Computed values

InNiBi (space group F-43m), (110) surface, 4.5 Å film by GGA-PBEsol -> E_vac − E_F 4.1 eV
Pt2ZnGe2, film, in (11-20) orientation,, ~9 Å thick, indexed on the ordered crystal's axes, outermost Pt replaced by Ni by HSE06 -> calculated band gap E_g 0.0 eV
Cu3AsTe4 (space group I-42m), Ge substituting for As, 1 in 4 by HSE06 -> substitution energy -0.6 eV
Pd8Te7Cl (space group Cm), close pair by r²SCAN -> DOS near E_F (about ±0.4 eV) 0.504 states/eV per atom
Ta3Ru4Al (space group P4/mmm), Si substituting for Al, 1 in 4 by r2SCAN+SOC (remark: doubtful: it includes the strain energy of another functional's geometry) -> substitution energy 0.7 eV
FeZn2 (space group Cmcm) by r2SCAN+rVV10 -> DOS near E_F (about ±0.2 eV) 0.314 states/eV per atom, spin polarization ratio near the Fermi energy -13.83 %, max. atomic spin moment m_s 2.740 Bohr magnetons
A15 Ta3Au, Fe_Au defect, on 1 of 8 sublattice sites by r²SCAN -> substitution energy 0.2 eV
V4Pt5Au (space group P4/mmm) by GGA-PBEsol (remark: without LO-TO splitting) -> highest optical phonon frequency at Γ 316 cm⁻¹
Zr3AgZn2 (space group P4/mmm), neutral Ag_Zr defect (13-fold site), 24 atoms per supercell by BEEF-vdW -> DOS near E_F (about ±0.4 eV) 0.784 states/eV per atom
Rb3NiF7 (space group P4/mbm), neutral V_Rb defect (10-fold site), 44 atoms per supercell by r²SCAN -> avg. 1NN radial relaxation around the defect (+ outward, − inward) 0.090 Å, maximum host-atom displacement 0.253 Å
US2O9 (space group P-1) by HSE06 (remark: doubtful: it includes the strain energy of another functional's geometry) -> enthalpy of formation -2.0 eV atom⁻¹
BaPtIn5 (space group P4/mmm) by LDA -> DOS near E_F (about ±0.4 eV) 0.371 states/eV per atom
ordered Zn0.25Hg0.75S0.25Se0.25Te0.5 (space group Fmm2) by PET-OMat-S (machine-learned potential) -> frequency of the highest optical mode at Γ in the computed cell 261.7 cm⁻¹, energy of mixing ΔE_mix (reference states: Zn4SSeTe2 and Hg4SSeTe2, both in space group P-4m2) 3.410 meV atom⁻¹
(311)-oriented L12 Fe3Pt surface, t_film = 4.4 Å by r²SCAN -> surface energy σ 2.2 J/m^2
(001)-oriented ordered Mg0.25Zn0.75O surface (space group C2/m), t_film = 11.1 Å by HSE06 -> surface energy σ 0.7 J/m^2
Ti7VSi8 (space group Pmmm), Ta_Ti defect (site 5 of 5), on 1 of 14 sublattice sites by r²SCAN -> lattice parameter along the a axis 4.195 Å, unit-cell parameter b 7.169 Å, length of lattice vector c 7.579 Å, mean dopant-site bond length (CN = 12) 2.766 Å, ΔV/V (per-atom volumes) 0.602 %
Sr4Ni3PdIn4 (space group Pm) by SevenNet-l3i5 (machine-learned potential) -> energy of mixing ΔE_mix (reference states: SrPdIn and SrNiIn, both in space group Pnma) -3.704 meV atom⁻¹
(10-10)-oriented Ni2Si surface (space group P-62m), t_film = 11.1 Å by HSE03 -> calculated band gap E_g 0.0 eV; vs experiment: bulk Ni2Si (Pnma): band gap = 0 eV (metallic, no gap)
C54 RuAl2, Mn_Ru defect, Mn doping level: 6.25% by r²SCAN (remark: doubtful: a missing or small moment may come from starting with too little spin, or none) -> calculated largest eigenvalue gap in the neighborhood of the Fermi level 0.218 eV, calculated gap between the highest occupied and lowest unoccupied levels 0.000 eV; vs experiment: undoped RuAl2 (Fddd): band gap = 0.3 eV (polycrystal, 95% dense, Arrhenius fit of resistivity above 500 K)
Cr3Si-type Nb3Al, Re_Al defect, on 1 of 8 sublattice sites by HISS -> DOS near E_F (about ±0.4 eV) 0.860 states/eV per atom
ScCo4Al8 (space group I4/mmm) by r²SCAN -> DOS near E_F (about ±0.4 eV) 0.645 states/eV per atom
SrMg6Al2 (space group P4/mmm), neutral B_i defect, 72 atoms per supercell by GGA-PBEsol -> DOS near E_F (about ±0.4 eV) 0.433 states/eV per atom
ordered LiSn0.5Ge0.5S2 (space group Cm), neutral V_Ge defect, 32 atoms per supercell by r2SCAN0 -> calculated largest eigenvalue gap in the neighborhood of the Fermi level 2.228 eV, calculated gap between the highest occupied and lowest unoccupied levels 2.228 eV
Rb2GeClBr3 (space group Immm), neutral Cl vacancy, 35-atom cell, from the pure elements by HSE06 (remark: doubtful: it includes the strain energy of another functional's geometry) -> defect formation enthalpy ΔH_f 2.9 eV